GeO2 [P63/mmc] by SevenNet-l3i5 (machine-learned potential) -> formation energy from the elements -1.50 eV per atom; vs lab value: GeO2 (P3121): formation enthalpy -550 kJ/mol (298 K, thermochemical tables)
HfGeSi2O8 [R3m] by DFT-PBEsol (remark: doubtful: it includes the strain energy of another functional's geometry) -> formation energy from the elements -2.52 eV per atom
orthorhombic Ga$_{3}$AlAsP$_{2}$Sb [Amm2, #38] by PET-OMat-S (machine-learned potential) -> formation energy from the elements -0.34 eV per atom
Cs2SeBr6 [Fm-3m] by DFT-PBEsol -> formation energy from the elements -1.15 eV per atom
tetragonal Pb$_{2}$TiRuO$_{6}$ [I4/m, #87] by DFT-r2SCAN -> formation energy from the elements -1.83 eV per atom
Ba2OCl2 [Cmmm] by DFT-r2SCAN -> formation energy from the elements -2.81 eV per atom
cubic Cr$_{2}$CoGa [Fm$\bar{3}$m, #225] by SevenNet-l3i5 (machine-learned potential) -> formation energy from the elements 0.09 eV per atom
PbSi5Ge5C [Cm] by LAK (remark: doubtful: it includes the strain energy of another functional's geometry) -> formation energy from the elements 0.21 eV per atom
orthorhombic SrSnHf$_{2}$O$_{6}$ [Pmm2, #25] by MACE-MPA-0 (machine-learned potential) -> formation energy from the elements -3.09 eV per atom
RbIn3C5 [Amm2] by DFT-PBEsol -> formation energy from the elements 0.87 eV per atom
monoclinic WMoC$_{2}$O$_{2}$ [Cm, #8] by DFT (LDA) (remark: doubtful: it includes the strain energy of another functional's geometry) -> formation energy from the elements -0.42 eV per atom
orthorhombic GaIn$_{5}$N$_{6}$ [Amm2, #38] by PET-MAD-S 1.6 (machine-learned potential) -> formation energy from the elements -0.06 eV per atom
trigonal Zn$_{6}$SSe$_{2}$Te$_{3}$ [P3m1, #156] by DFT-PBEsol -> formation energy from the elements -0.51 eV per atom
trigonal Bi$_{2}$SbTe$_{3}$ [P$\bar{3}$m1, #164] by WC (remark: doubtful: it includes the strain energy of another functional's geometry) -> formation energy from the elements -0.05 eV per atom
tetragonal cerium oxytelluride [I4/mmm, #139] by MACE-MPA-0 (machine-learned potential) -> formation energy from the elements -2.95 eV per atom
cubic Hg$_{4}$TeSe$_{3}$ [P$\bar{4}$3m, #215] by PET-OMat-S (machine-learned potential) -> formation energy from the elements -0.18 eV per atom